Calculations on Sr3AsSb in Pmmn, #59 with DFT-HSE06 yield a calculated band gap of 1.44 eV.
Calculations on the (001) surface of Cs2HfCl4Br2 in C2/m (12.2 Å film) with DFT-HSE06 yield a calculated band gap of 5.08 eV.
Calculations on a NbW3Mo2(110) slab in Imma, #74 (6.1 Å thin film) with HISS yield a calculated band gap of 0.00 eV.
Calculations on a Co2ZnSn4(10-11) slab in R-3m, #166 (10.8 Å thin film) with HISS yield a calculated band gap of 0.00 eV.
Calculations on a Ti3InN(100) slab in C2/m, #12 (8.9 Å thin film) with DFT-HSE06 yield a calculated band gap of 0.00 eV.
With rev-vdW-DF2, we obtain for TiSe2S in P21/m a calculated band gap of 0.00 eV.
With DFT-HSE06, we obtain for Hg2Zn2STe3 in P1, #1 a calculated band gap of 0.71 eV.
With DFT-HSE06, we obtain for a SrZn2InGa(100) slab in I4mm, #107 (4.4 Å thin film) a calculated band gap of 0.00 eV.
With r²SCAN+D4, we obtain for a layered antiperovskite Na4OI2(100) slab (9.3 Å thin film) a calculated band gap of 2.71 eV.
Calculations on the (11-20) surface of Y2TeSe in P63/mmc (4.1 Å film) with DFT-HSE06 yield a calculated band gap of 0.00 eV.
With HSEsol, we obtain for a film with its surfaces parallel to the (001) planes of Ba4InO (film thickness ~9 Å, plane indexed on the ordered lattice, Ca replacing the outermost Ba atoms) a calculated band gap of 0.00 eV.
With DFT-HSE06, we obtain for inverse perovskite Ba3SiO a calculated band gap of 0.69 eV. In the lab, it shows a band gap of 0.62 eV (orthorhombic inverse perovskite, ceramic, 300 K, diffuse reflectance).